formula, space group, case, functional, remark, volume per atom [Å^3/atom], experiment
triclinic C4Cl4S3, P-1, at p = 3 GPa, rVV10, -, 17.8, "C4Cl4S3 (P-1) at ambient pressure: volume = 21.18 Å³/atom (180 K, diffraction)"
triclinic Co3O8P2, P-1, -, GGA-PBEsol, -, 11.1, Co3O8P2 (P21/c): volume = 12.29 Å³/atom (diffraction)
orthorhombic Cd2Mg2Se3Te, Fmm2, -, HSE, -, 29.2, -
hexagonal BCo6Ge2, P-62m, -, GGA-PBEsol, -, 10.4, -
tetragonal Lu3Ni2Pd, P4/mmm, (100)-plane biaxial strain: -1%, r²SCAN, -, 18.1, -
orthorhombic perovskite calcium zirconium trioxide, -, uniaxial strain ∥ [010]: -0.8%, GGA-PBEsol, -, 12.7, unstrained CaZrO3 (Pnma): volume = 12.87 Å³/atom (diffraction)
trigonal AlNiRu, P3m1, -, MS-B86bl, doubtful, 13.1, -
WMo2VSe8, P3m1, -, vdW-DF2, -, 23.4, -